With MS1, we obtain for GaAuMg2Se4 [#121] (at 2 GPa) a cell volume per atom of 24.5 Å^3/atom.

Experiment gives Sc2Sb (P4/nmm) a volume of 23.09 Å³/atom (293 K, diffraction). Calculations on Sc2Sb [#129] with hybrid DFT (HSE06) yield a cell volume per atom of 23.0 Å^3/atom.

Calculations on CuTi2Ge [#123] with hybrid DFT (HSE06) yield a cell volume per atom of 14.8 Å^3/atom.

With DFT (PBEsol), we obtain for CuTiHf [#107] (+3% uniaxial strain along [100]) a cell volume per atom of 16.6 Å^3/atom.

With DFT (PBEsol), we obtain for Zn4SeTe3 [#25] a cell volume per atom of 26.4 Å^3/atom.

Calculations on MoW4Nb [#12] (at 4 GPa) with PET-OMAD-S (machine-learned potential) yield a cell volume per atom of 15.7 Å^3/atom.

With SevenNet-0 (machine-learned potential), we obtain for Al2GaNiAg2Ti3 [#38] (remark: doubtful: it relaxed to a cell whose proportions differ from the given one's by over 8%) a cell volume per atom of 15.7 Å^3/atom.

With PET-OMat-S (machine-learned potential), we obtain for In5As3SO2 [#25] (-0.8% uniaxial strain along [100]) a cell volume per atom of 27.2 Å^3/atom.

With DFT (r2SCAN), we obtain for MoYN3 [#63] a cell volume per atom of 13.5 Å^3/atom.

Calculations on OsMn2C6As6 [#162] with DFT (PBEsol) yield a cell volume per atom of 20.0 Å^3/atom.

With DFT (LDA), we obtain for MgIn2SnAs4 [I-42m] a cell volume per atom of 27.2 Å^3/atom.

Calculations on Al6Co4NbTa [#139] (-1% biaxial strain in the (100) plane) with BEEF-vdW yield a cell volume per atom of 13.2 Å^3/atom.

Calculations on Al3Ga2P3As2 [#160] (+0.5% biaxial strain in the (0001) plane) with MACE-MPA-0 (machine-learned potential) yield a cell volume per atom of 22.0 Å^3/atom.

Calculations on TaZrAs2 [#187] with DFT (r2SCAN) yield a cell volume per atom of 19.2 Å^3/atom.

With optPBE-vdW, we obtain for Ag2WNbTa2 [#65] a cell volume per atom of 18.0 Å^3/atom.

With DFT (r2SCAN), we obtain for BaSr3Ca4Sb4 [Amm2] a cell volume per atom of 35.5 Å^3/atom.